With HSE03, we obtain for the (110) Y₄ScAg₅ surface (space group P4/mmm, No. 123) (slab thickness = 9.9 Å) a DOS near EF (about ±0.2 eV) of 0.832 states/eV per atom.
Calculations on the (112̄0) Sc₂PBi surface (space group R3m, No. 160) (slab thickness = 3.7 Å) with DFT (r2SCAN) yield an E_vac − EF of 4.07 eV.
Calculations on TmPt₃ (space group Pm3̄m, No. 221) with DFT (PBEsol) yield a cell volume per atom of 16.5 A^3/atom. Experimentally, it has a volume of 16.48 Å³/atom (diffraction).
With HSEsol, we obtain for AgIn₃As₂S₂ (space group P4̄m2, No. 115) a computed maximum gap around the Fermi energy of 0.546 eV and a computed energy of the lowest unoccupied state relative to the highest occupied state of 0.546 eV.
Calculations on Hg on the Zn site (HgZn) in LaPdZn (space group Pnma, No. 62) (sublattice concentration 1/8) with DFT (PBEsol) yield a DOS near EF (about ±0.4 eV) of 0.653 states/eV per atom.
Calculations on the (100) Hf₃ZnGa₃ surface (space group C2/m, No. 12) (slab thickness = 9.5 Å) with DFT (PBEsol) yield a surface energy of 1.94 J m⁻².
With hybrid DFT (HSE06), we obtain for the (001) Sc₂ZrN₃ surface (space group Immm, No. 71) (slab thickness = 4.8 Å) (remark: doubtful: it includes the strain energy of another functional's geometry) a surface energy of 2.96 J m⁻².
Calculations on the (100) V₂O₃ surface (space group C2/m, No. 12) (slab thickness = 5.0 Å) with DFT (r2SCAN) yield an average nearest-neighbor distance of 1.897 Å, a distance between the top and bottom atomic planes of the slab of 4.493 Å and a min. internuclear distance of 1.746 Å.
Calculations on AlBSb2 (space group I-42d) with TASK yield a hole eff. mass (directional harmonic avg.) of 0.304 m_e.
Calculations on Ir3Ni3GeSi5 (space group Pmm2) with DFT (r2SCAN) yield a density of 10.44 g/cm3, an average nearest-neighbor distance of 2.358 Å, a lattice parameter a of 2.914 Å, a cell length b of 3.552 Å, a unit-cell edge length c of 14.83 Å and an average distance d_avg from Ir to the 6 nearest atoms of 2.501 Å.
Calculations on Fe on the Os site (FeOs) in OsClBr₃ (space group Cc, No. 9) (sublattice concentration 1/6) with DFT (r2SCAN) yield a total magnetization of the cell of 16 μB and a maximum atom-resolved spin moment of 3.840 μB.
Calculations on BaIrPtS₄O₂ (space group C2, No. 5) with DFT (LDA) (remark: doubtful: it includes the strain energy of another functional's geometry) yield a formation energy per atom of -1.03 eV per atom.
With hybrid DFT (HSE06), we obtain for neutral Se on the Bi site (SeBi) (site 1 of 2) in parkerite-type Ni₃Bi₂Se₂ (supercell of 28 atoms) a DOS near EF (about ±0.4 eV) of 0.267 states/eV per atom.
With r2SCAN+SOC, we obtain for the (110) TiNb surface (space group I4/mmm, No. 139) (slab thickness = 4.9 Å) an E_vac − EF of 3.45 eV.
Calculations on Pt substituting for Ir in Ba2LuIrO6 (space group Fm-3m) (1 in 4) with DFT (r2SCAN) yield an energy of substitution of 0.64 eV.
Calculations on the (100) WRhPtNi surface (space group I4̄m2, No. 119) (slab thickness = 5.7 Å) with rev-vdW-DF2 yield a DOS near EF (about ±0.2 eV) of 1.180 states/eV per atom.
With HSEsol, we obtain for the (112̄0) CdHgSeTe surface (space group R3m, No. 160) (slab thickness = 8.9 Å) a conduction band minimum below the vacuum level of 4.30 eV.
Calculations on YMnGe (space group P4/nmm, No. 129) with PBEsol+DMFT yield a computed E_gap of 0.00 eV.
With DFT (r2SCAN), we obtain for a neutral H interstitial defect (Hᵢ) in Ta₈W (space group I4/mmm, No. 139) (W-rich limit, 27-atom supercell) a defect formation energy of -0.48 eV.
With WC, we obtain for Mn on the Co site (MnCo) in CaCoSi (space group P4/nmm, No. 129) (sublattice concentration 1/8) (remark: doubtful: it includes the strain energy of another functional's geometry) an energy of substitution of 0.52 eV.
Calculations on ScMo₅ (space group C2/m, No. 12) with DFT (PBEsol) yield a cell volume per atom of 15.9 A^3/atom.
With hybrid DFT (HSE06), we obtain for ZrTa4Nb3N8 (space group P3m1) a formation energy per atom of -1.29 eV per atom.
With hybrid DFT (HSE06), we obtain for the neutral Se vacancy (VSe) in NaZnSeH (space group R3̄m, No. 166) (32-atom cell, chemical potentials of the pure elements) (remark: doubtful: it includes the strain energy of another functional's geometry) a defect formation energy of 3.83 eV.
Calculations on GdBiO₃ (space group Cm, No. 8) with LC-ωPBE yield a net spin moment of 1.40 μB/atom.